{"compound": "HfAl2BaO6", "space_group": "I-42m", "method": "GGA-PBEsol", "computed band gap [eV]": 3.4}
{"compound": "AlGaN2", "space_group": "Pmn21", "system": "(100) biaxial strain, ε = +1.5%", "method": "GLLB-SC", "electron effective mass [electron masses]": 0.26}
{"compound": "LiO", "space_group": "P42/mmc", "expt.": "LiO (P63/mmc): volume = 8.47 Å³/atom (diffraction)", "method": "r2SCAN meta-GGA", "volume [Å³ per atom]": 10}
{"compound": "Zn2NBr", "system": "two-dimensional (2D) nanosheet, isotropic in-plane strain of -2%", "method": "PET-OMat-S (machine-learned potential)", "lowest optical phonon at the zone centre (negative if imaginary) [cm⁻¹]": 70.54}
{"compound": "Nb2Ta2Si3Ge", "space_group": "Pm", "system": "(001) biaxial strain, ε = +0.75%", "method": "GGA-PBEsol", "volume [Å³ per atom]": 16}
{"compound": "Al3Sc2YN6", "space_group": "C2/m", "system": "(001) biaxial strain, ε = -2%", "method": "DFT-LDA", "electron effective mass [electron masses]": 0.33}
{"compound": "Ge5HfN8", "space_group": "I-4", "method": "PBE0@PBE", "computed smallest direct gap [eV]": 3.476}
{"compound": "Tl4PtNiH4", "space_group": "P4/mmm", "method": "revTPSS", "density of states within about 0.2 eV of the Fermi level [states/eV per atom]": 0.213}
{"compound": "MnCrTe2", "space_group": "R3m", "method": "GGA-PBE", "magnetic moment [μB per atom]": 2.2}
{"compound": "Ga2InYO6", "space_group": "R3", "method": "MACE-MPA-0 (machine-learned potential)", "lowest optical phonon at the zone centre (negative if imaginary) [cm⁻¹]": 136.8}
{"compound": "Al5CuNi3Co", "space_group": "P4mm", "method": "SevenNet-0 (machine-learned potential)", "lowest optical phonon at the zone centre (negative if imaginary) [cm⁻¹]": 59.18}
{"compound": "CdI2-type MgI2", "system": "[1-100], [11-20] shear strain component = +2.25%", "method": "DFT-LDA", "energy relative to the unstrained cell [meV/atom]": 0.922, "shear stress [GPa]": 0.411}
{"compound": "CuMg2", "space_group": "P6222", "expt.": "CuMg2 (Fddd): volume = 18.22 Å³/atom (diffraction)", "method": "EAM (force field)", "remark": "doubtful: it relaxed to a cell whose proportions differ from the given one's by over 8%", "volume [Å³ per atom]": 20}
{"compound": "WPBr", "space_group": "P-6m2", "method": "DFT-LDA", "density of states within about 0.2 eV of the Fermi level [states/eV per atom]": 0.806}
{"compound": "NaSbBr2Cl2", "space_group": "Pm", "method": "PBE+D3(BJ)", "shortest distance from Cl to its first shell of neighbours [Å]": 2.645, "longest distance from Cl to its first shell of neighbours [Å]": 2.895}
{"compound": "SrZrN2", "space_group": "R-3m", "system": "-1.6% biaxial strain in the (0001) plane", "method": "HSE06@PBE", "computed smallest direct gap [eV]": 1.757}